DFT results

With r²SCAN, we obtain for AgCrSe2 in R-3m a net spin moment of 0.0 μ_B/atom. Measurements on AgCrSe2 (hexagonal delafossite-type, polar R3m) find a saturation moment per atom of 0.7 μB (single crystal, in a saturating field, pulsed-field magnetization).
With r²SCAN, we obtain for cobalt phosphide (Co7P4) in P-6m2, hexagonal a net spin moment of 0.0 μ_B/atom.
With r²SCAN, we obtain for protactinium uranium oxide (PaU2O8) in Pmma, orthorhombic a net spin moment of 0.0 μ_B/atom.
With r²SCAN+U, we obtain for K2CoP4O12 in Cc, monoclinic a net spin moment of 0.2 μ_B/atom.
Calculations on Sr3Cu2O4Cl2 in I4/mmm with r²SCAN+U yield a net spin moment of 0.0 μ_B/atom.
With r²SCAN, we obtain for Ca5PuN4 in C2/m a net spin moment of 0.0 μ_B/atom.
With r²SCAN+U, we obtain for iron indium oxide (FeIn2O4) in I4_1/amd, tetragonal a net spin moment of 0.0 μ_B/atom.
With r²SCAN+rVV10, we obtain for potassium copper hafnium bromide (KCu2HfBr8) in P-1, triclinic a net spin moment of 0.0 μ_B/atom.
Calculations on TlPu2I6 in P-31m with r²SCAN+rVV10 yield a net spin moment of 1.2 μ_B/atom.
Calculations on Y3Co2Ge3 in Cmcm with r²SCAN yield a net spin moment of 0.0 μ_B/atom.
With r²SCAN+U, we obtain for Li3Ni3IO8 in R-3m, rhombohedral a net spin moment of 0.0 μ_B/atom.
With r²SCAN, we obtain for scandium gold nitride (Sc3AuN) in Pm-3m, cubic a net spin moment of 0.1 μ_B/atom.
With r²SCAN, we obtain for ytterbium phosphide (YbP5) in P2_1, monoclinic a net spin moment of 0.0 μ_B/atom.
Calculations on Na2Ni2ZrS4 in P-1 with r²SCAN yield a net spin moment of 0.0 μ_B/atom.
With r²SCAN, we obtain for TiGaSb in P4/nmm a net spin moment of 0.2 μ_B/atom.
With r²SCAN+U, we obtain for CrV5(PO4)6 in P1, triclinic a net spin moment of 0.0 μ_B/atom.
With r²SCAN+rVV10, we obtain for calcium ruthenium antimonide (Ca6RuSb2) in P-62m, hexagonal a net spin moment of 0.0 μ_B/atom.
Calculations on intermetallic Nb2Co2Ga in P4/mbm, tetragonal with r²SCAN yield a net spin moment of 0.0 μ_B/atom.
With r²SCAN+U, we obtain for K4YPu3O12 in P-1 a net spin moment of 0.0 μ_B/atom.
With r²SCAN, we obtain for intermetallic Ti5Mn4Ir in P4/mmm, tetragonal a net spin moment of 0.0 μ_B/atom.
Calculations on lithium thallium molybdenum bromide (LiTlMoBr6) in P-3, trigonal with r²SCAN+U+rVV10 yield a net spin moment of 0.0 μ_B/atom.
Calculations on Gd2Fe17C3 in R-3m with r²SCAN yield a net spin moment of 1.3 μ_B/atom.
With r²SCAN+rVV10, we obtain for CsIrHBr6 in P1, triclinic a net spin moment of 0.0 μ_B/atom.
Calculations on Sr2Eu(AsO4)2 in R-3m with r²SCAN yield a net spin moment of 0.5 μ_B/atom.